First-principles data

According to r2SCAN+rVV10, indium sulfide (Imm2, orthorhombic) has a modulus of rigidity of 14 GPa and a Young's modulus E of 37 GPa.

At the r2SCAN level, La3BeCrS7 (P63) shows a K0 of 59 GPa.

At the HSE06 level, BaAl₂GeS₆ (P1, triclinic) shows an E_form of -1.3 eV atom⁻¹.

According to r2SCAN+U, NiAlW₂O₈ (P2, monoclinic) has a density ρ of 7.76 g/cc and a signed distance to the hull of all other phases (positive above) of 38 meV atom⁻¹.

At the PBEsol+DMFT at 600 K with a fixed double counting, paramagnetic level, Ti2In2N (P-3m1) (double counting: fixed, bands: pbesol, kelvin: 600) shows a DMFT bandgap Eg in the PM phase of 0.0 eV, a DMFT mass renormalization of 1.14, a DMFT electronic specific heat coefficient per formula unit of 12.0 mJ/(mol K²), a largest long-time local moment (z component, paramagnetic DMFT) of 0.15 μB and a largest instantaneous local magnetic moment along one axis from DMFT of 1.58 μB.

According to HSE06, Sb4Se3S3 (Pmc21) has a calculated bandgap of 1.5 eV. Measurements on Sb4Se3S3 (alloy, Pnma) find a band gap of 1.33 eV (nanostructure, optical absorption).

At the r2SCAN level, Mn₃Co₈Si₅ (Pm3̄m, cubic) shows an E_form of -0.5 eV atom⁻¹.

At the r2SCAN level, NbCrAl (Amm2, orthorhombic) shows an E_form of -0.2 eV atom⁻¹.

At the HSEsol level, Cu5O2(AsO4)2 (P-1) shows an E_form of -1.0 eV atom⁻¹.

According to r2SCAN, the (001) surface of NaZnP (P4/nmm) has a surface energy per unit area of 0.3 J m-2.

According to HSE06, Sr₃(SeO₃)₂Cl₂ (C2, monoclinic) has a calculated bandgap of 5.7 eV.

According to r2SCAN, silica (C2/m, monoclinic) has a magnetic moment per atom of 0.0 Bohr magnetons per atom.

At the r2SCAN level, Nb3S4 (P63/m) shows a density ρ of 4.95 g/cc, a signed distance to the hull of all other phases (positive above) of -21 meV atom⁻¹, a cohesive energy Ec of 5.75 eV atom⁻¹ and a DOS(EF) of 0.48 per eV per atom.

According to r2SCAN, TlCuMnS₂ (I4̄m2, tetragonal) has a modulus of rigidity of 17 GPa and a Young's modulus E of 46 GPa.

According to r2SCAN, L10 FeNi (P4/mmm) has a highest magnetic moment on any atom of 2.95 μB, a spontaneous magnetization of 1.85 T, a magnitude of the spin polarization at the Fermi level of 55 % and an energy of the lowest non-ferromagnetic order relative to the ferromagnetic state of 137 meV per magnetic atom. Experiment gives FeNi (alloy, Fm-3m) an ordered moment of 2.6 μB (for Fe, neutron diffuse scattering). Experiment gives FeNi (Fm-3m) a saturation magnetisation of 1.596 T (298 K).

According to r2SCAN, NdZnAsO (P4/nmm, tetragonal) (remark: 4f moments left out) has a magnetic moment per atom of 0.0 Bohr magnetons per atom.

At the r2SCAN level, TaMnP (Pnma, orthorhombic) shows a modulus of rigidity of 126 GPa and a Young's modulus E of 312 GPa.

At the r2SCAN level, ZrNb2C3 (Immm) shows a V/N of 12 Å³ per atom.

At the r2SCAN level, Suzuki-type Li₆CoCl₈ shows a magnetic moment per atom of 0.0 Bohr magnetons per atom.

At the HSE06, with r2SCAN's spin-orbit correction level, Bi2InSe4I (Cmcm) (light: 638, lifetime: 1, gap: HSE06, bands: semilocal) shows a calculated cell absorber Eg of 1.46 eV.

According to r2SCAN+rVV10, cesium hexachlorogermanate (Fm3̄m, cubic) has a V/N of 29 Å³ per atom. As measured, it has a volume of 29.56 Å³/atom (diffraction).

At the r2SCAN level, AlIr₂O₆ (P4₂/mnm, tetragonal) shows a density ρ of 9.33 g/cc, a signed distance to the hull of all other phases (positive above) of -9 meV atom⁻¹, a cohesive energy Ec of 5.45 eV atom⁻¹ and a DOS(EF) of 0.35 per eV per atom.

At the AFQMC on cohesion (with the RPA's size correction) level, SrCu₂GeS₄ (I4̄2m, tetragonal) shows an AFQMC atomization energy per atom of 4.06 eV atom⁻¹ and a relative correlation contribution to the cohesive energy of 42 %.

At the r2SCAN level, the (112̄0) surface of Mn₂Co₃Al (P3̄m1, trigonal) shows an electron work function of 4.6 eV.

At the r2SCAN level, the (11-20) surface of GdHg3 (P63/mmc) shows a surface energy per unit area of 0.7 J m-2.

At the AFQMC on cohesion (against r2SCAN) level, Tl₂HgSnS₄ (I4̄2m, tetragonal) shows a ΔE_coh (AFQMC − DFT) of 0.14 eV atom⁻¹.

At the r2SCANh level, V₃MoO₆ (R3, rhombohedral) shows a calculated minimum direct energy gap of 1.21 eV, a density ρ of 5.52 g/cc and a signed distance to the hull of all other phases (positive above) of 18 meV atom⁻¹.

At the r2SCAN level, orthorhombic La₂CoO₄ shows a calculated bandgap of 1.3 eV.

According to r2SCAN, Ni₂Nb₈O₁₅ (C2/c, monoclinic) has a K0 of 216 GPa.

According to r2SCAN, the (1 1 2) surface of Mg₂Ru₂O₇ (I4₁22, tetragonal) (remark: may be polar) has a surface energy per unit area of 1.2 J m-2.

According to r2SCAN, Ti₂NiB₂ (P4/mbm, tetragonal) has a density ρ of 5.65 g/cc, a signed distance to the hull of all other phases (positive above) of 57 meV atom⁻¹, a cohesive energy Ec of 6.04 eV atom⁻¹ and a DOS(EF) of 0.55 per eV per atom.

At the r2SCAN level, CuCdGaS₃ (Cm, monoclinic) shows an E_form of -0.7 eV atom⁻¹.